Computed values

Crystal; Space group; System; Theory; Remark; Result; lab value
tetragonal UAsS; P4/nmm, #129; -; PBEsol+SOC; doubtful; "electronic DOS in a window of about ±0.2 eV centered on the Fermi energy 1.324 states/eV per atom; largest on-site spin moment 1.446 μ_B; largest magnitude of the atomic orbital moment μ_L 1.803 μ_B"; ordered moment = 1.24 μB (for U, 4 K, neutron powder diffraction)
rhombohedral BaNiSe2O8; R-3, #148; -; LAK; -; atomic volume 13.8 Å^3/atom; -
Ca3AsBrCl2; P4/mmm; on the lattice of Ca3PBrCl2; r2SCAN; -; B_0 46 GPa; -
IrCoRhAl4; Amm2; +1% biaxial strain in the (001) plane; r2SCAN; -; "cell length a 4.188 Å; unit-cell edge length b 5.753 Å; length of lattice vector c 8.310 Å; mass density 7.663 g/cm^3; mean nearest-neighbour (NN) spacing 2.515 Å; smallest first-neighbour distance of aluminum 2.505 Å"; -
CdMg7S6Se2; P3m1; -; r2SCAN; -; calculated E_g^dir 2.927 eV; -
orthorhombic ordered Mg0.5Cd0.5SiAs2; Aem2, #39; -; PET-MAD-S 1.6 (machine-learned potential); -; B_0 58 GPa; -
stannite Cu2CdGeSe4; I-42m; +2% biaxial strain in the (001) plane, other dimensions held; r2SCAN; -; calculated band gap 0.00 eV; unstrained Cu2CdGeSe4 (α, stannite type, I-42m): band gap = 1.29 eV
rhombohedral ordered Cd0.75Zn0.25S; R-3m, #166; -; B1WC; -; "energy at which optical absorption first reaches 10 per micrometre 3.305 eV; R(589 nm) 24.40 %; refractive index n (λ = 589 nm) 2.953; extinction coefficient at 589 nm 0.009; refractive index n (λ = 193 nm) 1.686; extinction coefficient at 193 nm 2.078"; -
tetragonal La2Pd3CuGa4; P-4m2, #115; -2.4% uniaxial strain along [100]; PBEsol+DMFT; -; "highest long-lived on-site d-electron moment in the paramagnetic (PM) phase 0.019 μ_B; largest unscreened (instantaneous) d-shell local moment 0.755 μ_B; mass enhancement m*/m 1.005"; -
tetragonal LuGa2Al2; I4/mmm, #139; -; SevenNet-l3i5 (machine-learned potential); -; atomic volume 18.9 Å^3/atom; -
La2NiCu; Amm2; -; OFR2; doubtful: it includes the strain energy of another functional's geometry; ΔH_f -0.23 eV per atom; -
triclinic FeTeCl7; P1, #1; -; HSE06+D3(BJ); -; magnetic moment 0.56 Bohr magnetons per atom; -
trigonal Ga2Al4P5As; P3m1, #156; -4.5% biaxial strain in the (0001) plane; r2SCAN; -; atomic volume 19.4 Å^3/atom; -
Cr6CoNi; P-6m2; -; PET-OMat-S (machine-learned potential); -; lowest optical-branch frequency at the BZ center (negative for an imaginary mode) -88.41 cm-1; -
orthorhombic MoO3; -; -0.8% biaxial strain in the (100) plane; rev-vdW-DF2; -; atomic volume 12.7 Å^3/atom; unstrained MoO3 (Pnma): volume = 12.69 Å³/atom (diffraction)
hexagonal LiBa2AgAs2; P-6m2, #187; -; N12; -; electron band mass 0.05 m₀; -
orthorhombic CrNi3Al2; Cmmm, #65; spins 120° spiral; LDA; -; largest on-site spin moment 2.184 μ_B; -
cubic LaCo2; Fd-3m, #227; spins ferromagnetic; OFR2; -; "electronic DOS in a window of about ±0.2 eV centered on the Fermi energy 0.799 states/eV per atom; largest on-site spin moment 0.778 μ_B"; -
hexagonal Pd2Pb; P63/mmc, #194; -; PET-OMat-S (machine-learned potential); -; B_0 112 GPa; -
TlVF8; Amm2; -1% uniaxial strain along [001]; PBEsol; -; calculated E_g^dir 2.048 eV; -
trigonal TaMoSi2C4; P3m1, #156; -; PET-OMat-S (machine-learned potential); -; lowest optical-branch frequency at the BZ center (negative for an imaginary mode) 34.07 cm-1; -
Ru; -; +1.5% uniaxial strain along [11-20], other dimensions held; OFR2; -; "electronic DOS in a window of about ±0.2 eV centered on the Fermi energy 0.818 states/eV per atom; mean Fermi velocity ⟨v_F⟩ 6.392 10⁵ m/s; strain energy E_s 5.245 meV atom⁻¹; uniaxial tensile stress (negative in compression) 8.703 GPa"; -
tetragonal ordered K3Zn0.5Cd0.5H5; I-42m, #121; -1% biaxial strain in the (001) plane; PET-OMat-S (machine-learned potential); -; "strain energy E_s 0.325 meV atom⁻¹; ⟨σ_∥⟩ (tension positive) -0.284 GPa"; -
tetragonal ZnTa4In5; P4/mmm, #123; -; MACE-MPA-0 (machine-learned potential); -; lowest optical-branch frequency at the BZ center (negative for an imaginary mode) -40.28 cm-1; -